Simulation summary

Calculations on Au3Ge (space group Pm-3m) with DFT (PBEsol) yield a density of states within about 0.2 eV of the Fermi level of 0.287 states/eV per atom, a shear modulus (Hill average) of 8.77 GPa, a Young's modulus (Hill average) of 25.78 GPa, an elastic constant C11 of 148.3 GPa, an elastic constant C12 of 131.9 GPa and an elastic constant C44 of 9.16 GPa.

With DFT (r2SCAN), we obtain for MnInNO (space group Pmc21) (remark: not the ground state) a density of states within about 0.2 eV of the Fermi level of 0.128 states/eV per atom, a spin polarisation near the Fermi level of 72.78 % and a largest spin moment on one atom of 4.129 μB.

Calculations on RhPdZnAl (space group P4mm) (+1.5% uniaxial strain along [110]) with DFT (r2SCAN) yield a density of states within about 0.2 eV of the Fermi level of 0.274 states/eV per atom, a mean Fermi velocity of 6.510 10⁵ m/s, an energy relative to the unstrained cell of 2.230 meV/atom and a uniaxial stress, positive in tension of 3.415 GPa.

With DFT (LDA), we obtain for CaAu₂AgZn₂ (space group P3̄m1) (-3% biaxial strain in the (0001) plane) a density of states within about 0.2 eV of the Fermi level of 0.362 states/eV per atom, an energy relative to the unstrained cell of 18.73 meV/atom and a mean in-plane stress, positive in tension of -5.748 GPa.

With DFT (r2SCAN), we obtain for InGa₂NAs₂ (space group Cm) a density of states within about 0.2 eV of the Fermi level of 0.044 states/eV per atom.

With DFT (LDA), we obtain for CoNi2CuAl4 (space group Pmmm) a density of states within about 0.2 eV of the Fermi level of 0.470 states/eV per atom.

With WC, we obtain for TaMoSi₂ (space group Pmm2) a density of states within about 0.2 eV of the Fermi level of 0.547 states/eV per atom and a mean Fermi velocity of 4.764 10⁵ m/s.

With AM05, we obtain for CeCuGe (space group P6₃/mmc) (+1.6% biaxial strain in the (0001) plane) a density of states within about 0.2 eV of the Fermi level of 2.752 states/eV per atom, a spin polarisation near the Fermi level of 72.11 %, a largest spin moment on one atom of 0.642 μB, an energy relative to the unstrained cell of 3.685 meV/atom and a mean in-plane stress, positive in tension of 1.973 GPa. Experiment gives unstrained CeCuGe (P63/mmc) an ordered moment of 1.11 μB (for Ce, 1.5 K, neutron powder diffraction).

With AM05, we obtain for La2FeZnO6 (space group R-3) (at 10 GPa) a density of states within about 0.2 eV of the Fermi level of 0.559 states/eV per atom, a spin polarisation near the Fermi level of -100 % and a largest spin moment on one atom of 1.677 μB.

Calculations on InGaPSb (space group R3m) with DFT (PBEsol) yield a density of states within about 0.2 eV of the Fermi level of 0.079 states/eV per atom.

With DFT (r2SCAN), we obtain for YAu₂Sn (space group I4/mmm) a density of states within about 0.2 eV of the Fermi level of 0.309 states/eV per atom, a mean Fermi velocity of 10.88 10⁵ m/s, a Drude plasma energy (mean over directions) of 6.778 eV, a Drude plasma energy (in the basal plane) of 6.788 eV, a Drude plasma energy (along c) of 6.758 eV and a resistivity times mean free path, ρλ (mean over directions) of 11.88 10⁻¹⁶ Ω m².

With DFT (PBEsol), we obtain for CaAg₂In (space group Fm3̄m) (on the lattice of YAg2In) a density of states within about 0.2 eV of the Fermi level of 0.424 states/eV per atom, a Drude plasma energy (mean over directions) of 6.306 eV and a resistivity times mean free path, ρλ (mean over directions) of 11.21 10⁻¹⁶ Ω m².

Calculations on ZrTi₃Sb₂P₂ (space group P3m1) with hybrid DFT (HSE06) yield a density of states within about 0.2 eV of the Fermi level of 0.248 states/eV per atom.

Calculations on NbFe₄Pd (space group F4̄3m) with DFT (r2SCAN) yield a density of states within about 0.2 eV of the Fermi level of 0.589 states/eV per atom, a spin polarisation near the Fermi level of -35.76 % and a largest spin moment on one atom of 2.635 μB.

With DFT (r2SCAN), we obtain for Ta2Ru3IrAl2 (space group P4mm) a density of states within about 0.2 eV of the Fermi level of 0.475 states/eV per atom.

Calculations on AuSi (space group Pnma) with DFT (LDA) yield a density of states within about 0.2 eV of the Fermi level of 0.436 states/eV per atom.

With PBEsol+SOC, we obtain for CaIrPtO₆ (space group P312) a density of states within about 0.2 eV of the Fermi level of 0.401 states/eV per atom, a largest spin moment on one atom of 0.880 μB and a largest orbital moment on one atom, in size of 0.040 μB.

Calculations on Ag₃BiSe₄ (space group I4̄2m) with TM yield a density of states within about 0.2 eV of the Fermi level of 0.540 states/eV per atom.

Calculations on Hf₂WAu (space group P4/mmm) with hybrid DFT (HSE06) yield a density of states within about 0.2 eV of the Fermi level of 0.648 states/eV per atom, a mean Fermi velocity of 4.748 10⁵ m/s, a shear modulus (Hill average) of 54.11 GPa, a Young's modulus (Hill average) of 145.8 GPa, an elastic constant C11 of 239.0 GPa and an elastic constant C12 of 142.1 GPa.

Calculations on AuCu₃ (space group P6₃/mmc) with mBEEF yield a density of states within about 0.2 eV of the Fermi level of 0.308 states/eV per atom.

Calculations on YCuZn₅ (space group P4/mmm) with DFT (LDA) yield a density of states within about 0.2 eV of the Fermi level of 0.515 states/eV per atom.

With DFT (PBEsol), we obtain for Sn5GeSi3C (space group Cm) (at 1.5 GPa) a density of states within about 0.2 eV of the Fermi level of 0.066 states/eV per atom.

Calculations on LuZr3 (space group P4/mmm) with r²SCAN+SOC yield a density of states within about 0.2 eV of the Fermi level of 1.363 states/eV per atom and a mean Fermi velocity of 2.643 10⁵ m/s.

With DFT (PBEsol), we obtain for NbCo4Al (space group F-43m) (-1.5% uniaxial strain along [001]) a density of states within about 0.2 eV of the Fermi level of 1.226 states/eV per atom, an energy relative to the unstrained cell of 1.858 meV/atom and a uniaxial stress, positive in tension of -3.384 GPa.

With vdW-DF2, we obtain for ferric oxide (space group R3̄c) a density of states within about 0.2 eV of the Fermi level of 0.778 states/eV per atom, a spin polarisation near the Fermi level of -99.85 % and a largest spin moment on one atom of 0.934 μB. When it is measured, the ordered moment is 5 μB (α, corundum, for Fe).

Calculations on tungsten diboride (space group Pmmn) with BEEF-vdW yield a density of states within about 0.2 eV of the Fermi level of 0.161 states/eV per atom.

With hybrid DFT (HSE06), we obtain for PdNi3Si4 (space group Amm2) (+2% biaxial strain in the (100) plane) a density of states within about 0.2 eV of the Fermi level of 0.200 states/eV per atom.

Calculations on MnRu₂Sb (space group Fm3̄m) with LDA (VWN) yield a density of states within about 0.2 eV of the Fermi level of 0.674 states/eV per atom, a mean Fermi velocity of 2.728 10⁵ m/s, a spin polarisation near the Fermi level of 95.39 % and a largest spin moment on one atom of 3.394 μB. Experiment gives MnRu2Sb (Fm-3m) an ordered moment of 4.4 μB (for Mn, neutron diffraction).

Calculations on Ti₂CuPd₅ (space group I4/mmm) (-3.6% biaxial strain in the (001) plane) with hybrid DFT (HSE06) yield a density of states within about 0.2 eV of the Fermi level of 0.272 states/eV per atom, a spin polarisation near the Fermi level of 77.74 %, a largest spin moment on one atom of 0.648 μB, an energy relative to the unstrained cell of 29.29 meV/atom and a mean in-plane stress, positive in tension of -9.711 GPa.

Calculations on Zn₂LaCu (space group F4̄3m) with DFT (r2SCAN) yield a density of states within about 0.2 eV of the Fermi level of 0.402 states/eV per atom and a mean Fermi velocity of 5.009 10⁵ m/s.

Calculations on ScHf4Ti (space group Amm2) with WC yield a density of states within about 0.2 eV of the Fermi level of 0.771 states/eV per atom.

With DFT (LDA), we obtain for CdSc₃C (space group Pm3̄m) a density of states within about 0.2 eV of the Fermi level of 1.421 states/eV per atom.